* HfN7NbZr5 (space group R3m, no. 160): r²SCAN+SOC near-Fermi-level density of states (DOS, window half-width ≈ 0.4 eV) 0.328 states/eV per atom
* MgRh2Si (space group Fm-3m, no. 225), neutral missing Mg atom (v_{Mg}), 32-atom cell: r²SCAN near-Fermi-level density of states (DOS, window half-width ≈ 0.4 eV) 0.227 states/eV per atom
* Co5RhTi2 (space group I4/mmm, no. 139), neutral missing Rh atom (v_{Rh}), 32-atom cell: r²SCAN near-Fermi-level density of states (DOS, window half-width ≈ 0.4 eV) 0.715 states/eV per atom, spin polarisation near the Fermi level -83.52 %, total spin magnetic moment of the cell 20.79 Bohr magnetons, largest atomic spin magnetic moment 1.444 Bohr magnetons
* Cu4InMn (space group P63mc, no. 186): GGA-PBEsol near-Fermi-level density of states (DOS, window half-width ≈ 0.4 eV) 0.367 states/eV per atom, spin polarisation near the Fermi level -1.99 %, largest atomic spin magnetic moment 3.961 Bohr magnetons [experimental value: ordered moment 4.5 μB (for Mn, at 22 K, by neutron diffraction)]
* Mg5N8Ta3 (space group R-3m, no. 166): GGA-PBEsol near-Fermi-level density of states (DOS, window half-width ≈ 0.4 eV) 0.151 states/eV per atom
* CoIrSc2 (space group Fm-3m, no. 225): r²SCAN+rVV10 near-Fermi-level density of states (DOS, window half-width ≈ 0.4 eV) 0.376 states/eV per atom, spin polarisation near the Fermi level -5.46 %, largest atomic spin magnetic moment 1.256 Bohr magnetons
* potassium hexachloroniobate(IV) (space group P4/mnc, no. 128), neutral missing Nb atom (v_{Nb}), 36-atom cell: r²SCAN+D3(BJ)-ATM near-Fermi-level density of states (DOS, window half-width ≈ 0.4 eV) 0.496 states/eV per atom
* N3Ti2Zr (space group P-3m1, no. 164): HSEsol near-Fermi-level density of states (DOS, window half-width ≈ 0.4 eV) 0.306 states/eV per atom
* corundum-type titanium sesquioxide: r²SCAN+rVV10 near-Fermi-level density of states (DOS, window half-width ≈ 0.4 eV) 0.532 states/eV per atom
* WC-type niobium mononitride (space group P-6m2, no. 187): WC near-Fermi-level density of states (DOS, window half-width ≈ 0.4 eV) 0.160 states/eV per atom
* AlN3Zr4 (space group P63/mmc, no. 194), neutral Al antisite on the N site (Al_{N}) (site 2 of 2), 48-atom cell: r²SCAN near-Fermi-level density of states (DOS, window half-width ≈ 0.4 eV) 0.267 states/eV per atom
* SrB2NbO6 (space group R-3), neutral O vacancy, 30-atom cell: BEEF-vdW near-Fermi-level density of states (DOS, window half-width ≈ 0.4 eV) 0.401 states/eV per atom
* Zr2Rh3Si (space group R-3m): GGA-PBEsol near-Fermi-level density of states (DOS, window half-width ≈ 0.4 eV) 0.706 states/eV per atom
* BaCa2PtSr (space group P4/mmm, no. 123): rMS-RPBEl near-Fermi-level density of states (DOS, window half-width ≈ 0.4 eV) 0.795 states/eV per atom
* AuAgCuIn (space group P3m1): GGA-PBEsol near-Fermi-level density of states (DOS, window half-width ≈ 0.4 eV) 0.282 states/eV per atom
* ScTiCu4GaAl (space group P4/mmm), Ge substituting for Al, 1 in 4: GAM near-Fermi-level density of states (DOS, window half-width ≈ 0.4 eV) 0.339 states/eV per atom